Task: estimate the r2SCAN result for BiScO3 (No. 9).
Answer: enthalpy of formation -2.55 eV/atom

Q: What does PBEsol give for CuCdPt2 (No. 99)?
A: The mean density of states in a window of roughly ±0.2 eV centred on E_F is 0.490 states/eV per atom, the average Fermi velocity is 6.648 10⁵ m/s, the G_H is 60.27 GPa, the Young's modulus E in the Hill approximation is 162.9 GPa, the elastic constant C11 is 293.0 GPa and the elastic constant C12 is 106.6 GPa.

Q: What does PBEsol give for Na2HPS4 (Cm)?
A: The incompressibility is 13 GPa.

Q: What does PET-OMat-S (machine-learned potential) give for Ga2InY3La3Ge3 (No. 5) (biaxially strained by +1.5% in the (001) plane) (remark: without LO-TO splitting)?
A: The highest-frequency Γ mode without LO–TO splitting is 177 cm-1.

Task: estimate the r2SCAN result for Ga2Zn2ScSr (No. 164) (constrained to the SrYZn2Ga2 lattice).
Answer: mean density of states in a window of roughly ±0.2 eV centred on E_F 0.386 states/eV per atom

Task: estimate the r2SCAN+SOC result for In8AgCuAu2 (No. 139).
Answer: mean density of states in a window of roughly ±0.4 eV centred on E_F 0.317 states/eV per atom and E_mix (ref. AuCuIn4 and AuAgIn4, both P4/mmm) 0.938 meV/atom

Q: What does EAM (force field) give for MoW2Ta2 (No. 107) (ε = +3% along [100], all other strain components zero)?
A: The total energy per atom referenced to zero strain is 15.96 meV/atom and the stress along the uniaxial loading direction (positive for tension) is 9.872 GPa.

Task: estimate the PBEsol result for SnY2MgN4 (No. 121).
Answer: static relative permittivity 11.3

Task: estimate the PBEsol result for InZnSm2 (No. 123).
Answer: lattice constant a 3.646 Å, cell parameter along the c axis 7.809 Å, D_calc 7.693 g cm⁻³ and ⟨d_NN⟩ 3.189 Å

Q: What does r2SCAN+SOC give for ordered CsSn0.5Ge0.5FBr2 (No. 6)?
A: The volume is 31.1 A^3/atom.

Q: What does PBEsol give for ordered Mg0.2Cd0.4Hg0.4Se (No. 119) (remark: doubtful: the gap is so narrow that the bands may be crossed or inverted)?
A: The calculated direct gap E_g,dir is 0.087 eV.

Task: estimate the SOGGA result for CoPdSi (F-43m) (on the lattice of IrPdSi).
Answer: mean density of states in a window of roughly ±0.2 eV centred on E_F 0.731 states/eV per atom, average Fermi velocity 3.828 10⁵ m/s and highest spin moment of any atom 0.050 μB

Task: estimate the HSE06 result for BiAgOSe (No. 129) (biaxially strained by -1.5% in the (110) plane).
Answer: calculated band gap E_g 1.04 eV
Experimentally, unstrained BiAgOSe (P4/nmm) has a band gap of 0.96 eV (powder, optical characterization).

Q: What does r2SCAN give for tetragonal calcium tungstate (+2.25% shear, axes [001] and [110])?
A: The static relative permittivity is 10.4.
In the lab, unstrained CaWO4 (I41/a) shows a static permittivity of 10 (ceramic, microwave frequency, sintered 1150 C).

Q: What does SG4 give for Zr2MgGe (No. 123)?
A: The frequency of the lowest Γ-point optical mode (negative values denote imaginary frequencies) is 139.4 cm-1.

Q: What does HSE06 give for TlNb2 (No. 139)?
A: The enthalpy of formation is 0.14 eV/atom.

Task: estimate the LDA result for ordered Mg0.5Hg0.5Te (No. 31).
Answer: frequency of the lowest Γ-point optical mode (negative values denote imaginary frequencies) 21.23 cm-1

Task: estimate the SevenNet-l3i5 (machine-learned potential) result for ordered Cs0.25Na0.25K0.5I (No. 10).
Answer: frequency of the lowest Γ-point optical mode (negative values denote imaginary frequencies) 17.14 cm-1

Task: estimate the LC-ωPBE result for CuBaO4 (No. 2).
Answer: calculated band gap E_g 7.84 eV

Q: What does PET-MAD-S 1.6 (machine-learned potential) give for Ru2WSi (No. 123)?
A: The enthalpy of formation is -0.34 eV/atom.

Q: What does r2SCAN+D3(BJ) give for CdAt2 (P42/nmc) (remark: without LO-TO splitting)?
A: The highest-frequency Γ mode without LO–TO splitting is 154 cm-1.

Q: What does r2SCAN give for alumina (Al2O3) (No. 36) (+3% (001) biaxial strain, out-of-plane dimension fixed)?
A: The ⟨d_NN⟩ is 1.746 Å, the smallest first-neighbour distance of oxygen is 1.704 Å and the distance from O to its farthest first-shell neighbor is 1.834 Å.

Q: What does HSEsol give for Al3PdAg2Zr3 (No. 189)?
A: The volume is 17.9 A^3/atom.

Q: What does PET-OMat-S (machine-learned potential) give for Ga2PdRh3 (No. 164)?
A: The volume is 14.4 A^3/atom.